Computed values

[GGA-PBEsol] orthorhombic MoPt2 (Immm, orthorhombic): N(E) within ~0.2 eV of E_F = 0.598 states/eV per atom, mean Fermi velocity ⟨v_F⟩ = 5.390 10⁵ m/s
[HSE06@PBE] monoclinic CsSbO2 (C2/c, monoclinic), (001) surface, 4.7 Å film: VBM depth below vacuum = 5.25 eV
[HSE06@PBE] cinnabar CdTe (P3121), (10-10) surface, 17.0 Å film: calculated smallest direct gap = 1.278 eV; vs experimental value: bulk CdTe (F-43m): band gap 1.45 eV (298 K)
[LDA] GaAlNAs (P3m1), (11-20) surface, 5.3 Å film: electron affinity = 4.38 eV
[GGA-PBEsol] orthorhombic ordered Mg0.25Cd0.25Zn0.5O (Amm2, orthorhombic): calculated density = 5.110 g/cc, mean distance to the closest neighbouring atom = 1.989 Å, length of lattice vector a = 3.319 Å, b-axis lattice constant = 7.854 Å, c-axis lattice parameter = 8.265 Å, mean Mg–neighbor distance (4 nearest neighbors) = 1.999 Å
[rigid-ion Morse (force field)] rhombohedral CoNiTiSnO6 (R3, rhombohedral): incompressibility = 156 GPa
[PBE+rVV10L] cubic Pt (Fm-3m, cubic), (001) surface, 6.0 Å film: E_surf = 2.25 J m-2; vs experimental value: Pt (Fm-3m): mean surface energy 2.28 J/m² (polycrystal)
[r²SCAN+D3(BJ)] monoclinic ordered BiSbS0.5Te2.5 (Cm, monoclinic), Sn-on-Sb substitution (site 1 of 2), 1 in 6 (remark: doubtful: the moment doesn't fit the electron count, so bands are partly filled on this k-mesh): net spin magnetization integrated over the cell = 0.556 μB, maximum local spin moment = 0.064 μB
[GGA-PBEsol] orthorhombic CsSi (Cmcm, orthorhombic), (001) surface, 9.7 Å film: mean distance to the closest neighbouring atom = 2.943 Å, film thickness (nucleus to nucleus) = 9.678 Å, minimum nearest-neighbour distance = 2.194 Å
[HSE] brookite (TiO2), (010) surface, 13.9 Å film: VBM depth below vacuum = 8.80 eV; vs experimental value: TiO2 (phase not stated): ionisation energy 7.3 eV
[PET-MAD-S 1.6 (machine-learned potential)] trigonal PtTe2 (P-3m1, trigonal) (remark: doubtful: it relaxed to a cell whose proportions differ from the given one's by over 8%): volume per atom = 26.5 A^3/atom; vs experimental value: volume 24.43 Å³/atom (diffraction)
[LAK] c-Si, (001) surface, 15.0 Å film, hydrogen-capped: electron affinity = 3.62 eV